[DFT (r2SCAN)] β-HgS (space group No. 216), under biaxial strain of +2% in the (001) plane: V/N = 26 Å3/atom [lab value: unstrained HgS (F-43m): volume = 25.05 Å³/atom (diffraction)]
[r2SCAN+rVV10] Au2Fr2SSe (space group No. 38): V/N = 35 Å3/atom
[TM] zinc-blende MgSe (space group F-43m): V/N = 26 Å3/atom
[hybrid DFT (HSE06)] GeLa4PTe2 (space group No. 10): V/N = 31 Å3/atom